Simulation summary

1. β-brass (CuZn) (Pm-3m): DFT-PBE (remark: doubtful) ⟨v_F⟩ 13.40 10⁵ m/s
2. Si3P4 (P63, #173): PET-OMat-S (machine-learned potential) Θ_D (elastic) 472.4 K
3. alpha-quartz silica: PBE0 calculated energy gap 8.45 eV; vs experiment: band gap = 9.0 eV (quartz, approximate)
4. Hf3Mo2N5 (Immm, #71), lattice fixed to that of Hf3Ti2N5: MS2 D(E) averaged from about 0.2 eV below to about 0.2 eV above E_F 0.429 states/eV per atom
5. Zr2Ti2Fe5Ni3 (P63/mmc, #194): DFT-PBE maximum local spin moment 1.750 Bohr magnetons
6. PbSiGe2 (R3m, #160): PET-OMAD-S (machine-learned potential) compression modulus 53 GPa
7. AuTe2Cl (Cmcm), +0.5% uniaxial strain along [100]: PET-OMat-S (machine-learned potential) V/N 28.4 A^3/atom; vs experiment: unstrained AuTe2Cl (Cmcm): volume = 26.16 Å³/atom (diffraction)
8. PbZnSiS4 (R3m), at 3 GPa: PBE+D3(BJ) V/N 20.5 A^3/atom
9. Li2Sr6SbAsO12 (R-3): HSE06@PBE calculated min. direct gap 5.212 eV
10. Ta4WC5 (R-3m): r2SCAN+rVV10 D(E) averaged from about 0.2 eV below to about 0.2 eV above E_F 0.333 states/eV per atom
11. FeCoO2 (P3m1, #156), [0001] axis strained uniaxially by -1.5%: DFT-PBEsol V/N 9.3 A^3/atom
12. NbN (Fm-3m), at 8 GPa: DFT-PBE cell length a 4.382 Å, mass density 8.438 g/cm^3, mean NN distance 2.191 Å, shortest N–neighbor distance in the first coordination shell 2.191 Å, longest N–neighbour distance in the first coordination sphere 2.191 Å, volume change -2.426 %; vs experiment: NbN (NaCl type, Fm-3m) at ambient pressure: a = 4.37 Å; NbN (fcc, Fm-3m) at ambient pressure: density = 8.4 g/cm³ (298 K)
13. layered LCO, (11-20)-plane biaxial strain: -1.5%: PET-MAD-S 1.6 (machine-learned potential) energy relative to the unstrained structure 3.636 meV atom⁻¹, average in-plane normal stress (+ tensile, − compressive) -5.025 GPa
14. SrBaHf2O6 (P4/mmm, #123): DFT-PBEsol heat of formation -3.50 eV atom⁻¹
15. Co4GeSi3 (P21): SevenNet-l3i5 (machine-learned potential) heat of formation -0.53 eV atom⁻¹
16. ordered Hf0.5Ti0.5O2 (I-4m2, #119), (001)-plane biaxial strain: -1%: PET-OMat-S (machine-learned potential) V/N 12.8 A^3/atom
17. GaPSe3 (R-3): DFT (LDA) (remark: without LO-TO splitting) highest optical phonon frequency at Γ 447 cm^-1
18. bcc tantalum: DFT (LDA) D(E) averaged from about 0.2 eV below to about 0.2 eV above E_F 1.289 states/eV per atom, ⟨v_F⟩ 6.310 10⁵ m/s
19. KInSn2O6 (I-42m, #121), 4 GPa: DFT-PBEsol V/N 12.8 A^3/atom
20. TaNbC2 (P-6), +1.6% biaxial strain in the (0001) plane: DFT-r2SCAN calculated energy gap 0.00 eV
21. Co3NiB2 (Fmm2, #42), [010] axis strained uniaxially by +0.75%: PET-OMat-S (machine-learned potential) energy relative to the unstrained structure 0.466 meV atom⁻¹, stress along the uniaxial loading direction (positive for tension) 2.379 GPa
22. Pb3C2Ge (P63mc, #186): DFT-PBE heat of formation 1.19 eV atom⁻¹
23. Co2Ni2Al3 (R-3m, #166), (0001)-plane biaxial strain: +1.2%: MEAM (force field) V/N 13.0 A^3/atom
24. wurtzite cadmium sulphide, (0001)-plane biaxial strain: -0.8%: DFT (LDA) energy relative to the unstrained structure 1.144 meV atom⁻¹, average in-plane normal stress (+ tensile, − compressive) -0.837 GPa